With r2SCAN+rVV10, we obtain for intermetallic CoPdNi<sub>4</sub> (space group P3m1) a computed electronic band gap of 0.00 eV.
With DD-RSH-CAM+SOC, we obtain for Cs<sub>2</sub>VOF<sub>5</sub> (space group I4mm) a computed electronic band gap of 8.68 eV.
Calculations on zinc-blende GaN (space group F-43m) with PBE0 yield a computed electronic band gap of 3.67 eV. As measured, GaN (F-43m) has a band gap of 3.3 eV (cubic).
With N12, we obtain for intermetallic Mo<sub>3</sub>Sn (space group P4/mmm) (at the lattice parameters of Ta<sub>3</sub>Sn) a computed electronic band gap of 0.00 eV.
Calculations on In<sub>2</sub>B<sub>3</sub>P<sub>2</sub>Sb<sub>3</sub> (space group Imm2) with DFT-HSE06 yield a computed electronic band gap of 0.00 eV.
With DFT-HSE06, we obtain for GeSi3C3Sn (space group R3m) a computed electronic band gap of 0.00 eV.
With DFT-HSE06, we obtain for orthorhombic zinc germanium nitride (space group Pna2<sub>1</sub>) (+0.75% (001) biaxial strain) a computed electronic band gap of 3.25 eV. Measurements on unstrained ZnGeN2 (Pna21) find a band gap of 3.4 eV (photoluminescence).
With MS1, we obtain for δ-AuSn (space group P6<sub>3</sub>/mmc) a computed electronic band gap of 0.00 eV. When AuSn (P63/mmc) is measured, the band gap is 0 eV (B8_1, a metal, no gap).
With DFT-HSE06, we obtain for MgHg<sub>2</sub>Zn<sub>2</sub>Te<sub>5</sub> (magnesium mercury zinc telluride) (space group I-4m2) a computed electronic band gap of 1.12 eV.
With SCAN, we obtain for B<sub>2</sub>Cl<sub>3</sub>I<sub>3</sub> (space group Pm) (at 1.5 GPa) a computed electronic band gap of 3.08 eV.
With DFT-HSE06, we obtain for Mg<sub>2</sub>Cu<sub>3</sub>S<sub>4</sub>Te (space group R3m) (uniaxial [0001] strain of +3%) a computed electronic band gap of 0.00 eV.
With DFT-HSE06, we obtain for CdHg<sub>3</sub>Sn<sub>4</sub>Se<sub>4</sub> (cadmium mercury tin selenide) (space group P3m1) a computed electronic band gap of 0.00 eV.
With DFT (LDA), we obtain for MgScNO (space group P4/mmm) (uniaxially strained by +2.4% along [001], zero transverse strain) a computed electronic band gap of 0.71 eV.
Calculations on cesium hexafluoroaurate (CsAuF<sub>6</sub>) (space group R-3m) (+1% (0001) biaxial strain) with r2SCAN+SOC yield a computed electronic band gap of 2.79 eV.
With DFT-HSE06, we obtain for cesium bismuth bromide perovskite (-3% (0001) biaxial strain) a computed electronic band gap of 3.36 eV. When unstrained Cs3Bi2Br9 (layered vacancy-ordered perovskite, P-3m1) is measured, the optical gap is 2.46 eV (powder, UV-vis reflectance).
Calculations on MnNi<sub>3</sub>S<sub>4</sub> (manganese nickel sulfide) (space group P-43m) ((110) plane strained biaxially by -2.25%, remaining dimensions unchanged) with DFT-HSE06 yield a computed electronic band gap of 0.00 eV.